{"formula": "InN (indium(III) nitride)", "xc": "MS2", "ΔHf [eV per atom]": 0.06, "experiment": "formation enthalpy -4.6 kcal/mol (wurtzite, 298 K)"}
{"formula": "tetragonal Sm4HoN5", "sg": "I4", "xc": "r2SCAN", "ΔHf [eV per atom]": -1.78}
{"formula": "B2 TiRu", "xc": "r2SCANh", "ΔHf [eV per atom]": -0.94, "experiment": "formation enthalpy -154 kJ/mol, or -0.7981 eV/atom (calorimetry)"}
{"formula": "tetragonal Y3Zn2In", "sg": "P4/mmm", "xc": "r2SCAN", "ΔHf [eV per atom]": -0.47}
{"formula": "LaSbSe", "sg": "P4/nmm", "xc": "r2SCAN+rVV10", "ΔHf [eV per atom]": -1.76}
{"formula": "monoclinic CrNi3Pd4", "sg": "C2/m", "xc": "r2SCAN", "ΔHf [eV per atom]": 0.00}
{"formula": "triclinic RbOsV2O8", "sg": "P-1", "xc": "r2SCAN", "ΔHf [eV per atom]": -2.12}
{"formula": "rhombohedral CeAlH6", "sg": "R-3", "xc": "r2SCAN", "ΔHf [eV per atom]": -0.40}